Computed values

Q: What does r2SCAN give for Sr3ZnAs2O9 [P-3m1]?
A: The net magnetic moment μ is 0.00 μB/atom.

Task: estimate the r2SCAN+U+rVV10 result for SrCuZn(PO₄)₂ [P1̄].
Answer: V/N 11.5 Å³/atom

Q: What does r2SCAN give for Sc4BiS2 [Cmcm]?
A: The enthalpy of formation is -1.49 eV per atom.

Task: estimate the r2SCAN+rVV10 result for CoNb3S6 [P6322].
Answer: largest local moment 2.05 μ_B, magnetization 0.00 T, absolute spin polarisation at the Fermi level 0.00 % and ferromagnetic stabilization energy relative to the lowest competing magnetic order -15 meV per magnetic atom
In experiments on CoNb3S6 (P6322), the ordered moment is 1.96 μB (single crystal, for Co, single-crystal neutron diffraction).

Q: What does AFQMC on cohesion (with the RPA's size correction) give for Na₃AlF₆ [Immm]?
A: The E_coh (AFQMC) is 4.57 eV per atom and the proportion of the cohesion energy arising from correlation effects is 25.3 %.

Q: What does r2SCAN give for Fe₉ZnGe₂ [I4/mmm]?
A: The theoretical density is 8.16 g cm⁻³, the formation energy ΔEcp relative to the most competing phases is 51 meV per atom, the cohesive energy per atom is 4.28 eV per atom and the DOS(EF) is 0.50 per eV per atom.

Q: What does r2SCAN give for NaCl-type BaPo?
A: The modulus of rigidity is 16 GPa and the Young's modulus is 41 GPa.

Q: What does PBEsol+DMFT at 600 K, paramagnetic give for K2NiF4-type Ba₂RuO₄ [I4/mmm]?
A: The ratio of the DMFT effective mass to the band mass is 2.60, the coefficient of the T-linear electronic heat capacity per formula unit in DMFT is 25.2 mJ/(mol K²), the DMFT instantaneous local magnetic moment is 1.858 μ_B, the long-time local moment from DMFT is 1.22 μ_B and the band gap of the paramagnetic state from DMFT is 0.0 eV.

Q: What does r2SCAN give for Ga₃BN₄ [Cm]?
A: The V/N is 9.9 Å³/atom.

Task: estimate the r2SCAN+rVV10 result for the (101̄4) facet of La₂SnSe [R3̄m].
Answer: E_vac − EF 3.60 eV

Q: What does r2SCAN give for MnPd5 [Cmmm]?
A: The theoretical density is 10.92 g cm⁻³, the formation energy ΔEcp relative to the most competing phases is -6 meV per atom, the cohesive energy per atom is 4.22 eV per atom and the DOS(EF) is 0.71 per eV per atom.

Task: estimate the r2SCAN result for Cu₃VTe₃Se [R3m].
Answer: theoretical density 5.90 g cm⁻³, formation energy ΔEcp relative to the most competing phases 2 meV per atom and cohesive energy per atom 3.58 eV per atom

Q: What does a learned potential, harmonic, on a structure that the potential relaxed and DFT didn't give for Zr₅Te₄ [I4/m]?
A: The frequency of the softest zone-centre optic mode with a machine-learning interatomic potential (negative when imaginary) is 74 cm-1, the highest zone-centre mode wavenumber from an ML force field neglecting LO/TO splitting is 217 cm-1, the lowest phonon frequency at cell-doubling wavevectors from a machine-learning potential (negative if imaginary) is 37 cm-1, the wavenumber of the largest imaginary mode from a machine-learned force field (written as negative, 0 if absent) is 0 cm-1, the phonon ω_max (MLIP) is 224 cm-1 and the first moment of the normalised phonon DOS from a machine-learned potential is 147 cm-1.

Task: estimate the HSE06 result for Ba₂S₃ [C2/m].
Answer: calculated minimum vertical gap between the valence and conduction bands 2.80 eV

Task: estimate the r2SCAN+rVV10 result for the (1 0 1) facet of Rb₂AsCl₅ [I4mm].
Answer: surface energy γ 0.16 J/m2

Task: estimate the PBEsol result for Sc6S5 [C2/m].
Answer: bulk modulus 97 GPa